Measurements on In0.4Ga0.6As (alloy, F-43m) find a highest zone-centre phonon of 260 cm⁻¹ (far-infrared reflectivity). We ran r2SCAN on Ga$_3$In$_2$As$_5$ [Imm2, #44] (remark: without LO-TO splitting) and found that its ω$_{max}$(Γ) is 259 1/cm. We ran HSE06+D3 on I$_2$Br [C2, #5] (under uniaxial strain of +3% in the [010] direction, other dimensions fixed) (remark: doubtful: it relaxed to a cell whose proportions differ from the given one's by over 8%; without LO-TO splitting) and found that its ω$_{max}$(Γ) is 177 1/cm. We ran HISS on SnScMg$_2$ [P4/mmm, #123] (at p = 2 GPa) (remark: without LO-TO splitting) and found that its ω$_{max}$(Γ) is 292 1/cm. We ran r2SCAN on Zn$_4$Hg$_2$S$_5$Se [R3m, #160] (+2% (0001) biaxial strain, out-of-plane dimension fixed) (remark: without LO-TO splitting) and found that its ω$_{max}$(Γ) is 323 1/cm. When RbMgSb [P4/nmm] (at 0.5 GPa) is calculated with PBEsol (remark: without LO-TO splitting), the ω$_{max}$(Γ) is 262 1/cm. When RbCl$_2$F [P4/mmm, #123] (uniaxial strain ε = +0.5% along [100]) is calculated with LDA (remark: without LO-TO splitting), the ω$_{max}$(Γ) is 452 1/cm. When Ir$_7$Ti [Fm$\bar{3}$m, #225] (under biaxial strain of +2% in the (001) plane) is calculated with PET-OMat-S (machine-learned potential) (remark: without LO-TO splitting), the ω$_{max}$(Γ) is 196 1/cm. We ran r2SCAN on Sr2CoZnO2Se2 [P3m1] (remark: not the ground state; without LO-TO splitting) and found that its ω$_{max}$(Γ) is 630 1/cm.